r2SCAN meta-GGA run on Ba2NiWO6 (Fm-3m) finished: calculated electronic band gap = 2.5 eV; vs observed: band gap 3.2 eV (powder, UV-visible diffuse reflectance)
DFT (PBEsol) run on In2GaAl2As5 (Cm) finished: calculated electronic band gap = 0.6 eV
HSE06 hybrid DFT run on orthorhombic dicalcium germanide finished: calculated electronic band gap = 0.8 eV
HSE06@PBE run on Zn6P3ICl2, sheet finished: calculated electronic band gap = 1.4 eV
HSE06@PBE run on CsCl-type potassium bromide finished: calculated electronic band gap = 4.9 eV; vs observed: KBr (phase not stated): band gap 7.5 eV (50 K)
DFT (PBEsol) run on C₅HfNb₂Ta₂ (Cm) finished: calculated electronic band gap = 0.0 eV
HSE06@PBE run on BaCdFSb (P4/nmm), (100) facet, 4.6 Å film finished: calculated electronic band gap = 1.2 eV
RPBE run on germanium nitride, thin film exposing the (0001) face, about 8 Å thick, with P for the outermost N finished: calculated electronic band gap = 1.0 eV
PBE0@PBE run on ilmenite-type magnesium metagermanate (R3̄) finished: calculated electronic band gap = 6.5 eV; vs observed: MgGeO3 (Pbca): optical gap 5.68 eV (polycrystal, 295 K, diffuse reflectance)
HSE06 hybrid DFT run on lithium aluminate (P4₁2₁2), (001) facet, 9.4 Å film finished: calculated electronic band gap = 5.5 eV
DFT (PBE) run on alpha-tin, (110) facet, 6.9 Å film, hydrogen-capped finished: calculated electronic band gap = 0.8 eV; vs observed: bulk Sn (α (gray tin), Fd-3m): band gap 0.0 eV (zero-gap)
DFT-LDA run on ordered Sn₀.₅Ge₀.₅Sb₂Te₄ (C2/m) (remark: doubtful: the gap is so narrow that the bands may be crossed or inverted) finished: calculated electronic band gap = 0.1 eV